Computed values

In2SnPb in I-4m2, No. 119 by PBEsol+D3(BJ) => computed band-gap energy 0.00 eV
ZrSn2S4Se2 in P3m1, No. 156 by HSE06+D3(BJ) => computed band-gap energy 1.18 eV
Pb3CdSe4 in C2/m, No. 12, -2.25% biaxial strain in the (010) plane by PBEsol => computed band-gap energy 0.53 eV
pyrochlore Lu2V2O7, at 6 GPa by r2SCAN-L => computed band-gap energy 0.00 eV
TaIr2Ni in P4/mmm by r2SCAN-L => computed band-gap energy 0.00 eV
Ge3Sn5 in P-43m, No. 215 by LDA => computed band-gap energy 0.00 eV
NaS in P-1 by r2SCANh => computed band-gap energy 2.76 eV
ZnWO4 in P2/c, -2.4% uniaxial strain along [001] by DD-r2SCANH => computed band-gap energy 5.01 eV
MgMoAu2 in P4/mmm, No. 123, on the lattice of MgMoIr2 by HISS => computed band-gap energy 0.00 eV
4H-SnS2 in P63mc, -1.2% uniaxial strain along [11-20] by HSE06+D3(BJ) => computed band-gap energy 2.10 eV; vs observed: unstrained SnS2 (4-layer polytype, P63mc): band gap 2.22 eV (optical absorption)
Ge5C3 in Cm, No. 8, +2% biaxial strain in the (001) plane by HSE06 => computed band-gap energy 0.00 eV
Sn2NbTe6 in C2/m, No. 12 by optB86b-vdW => computed band-gap energy 0.00 eV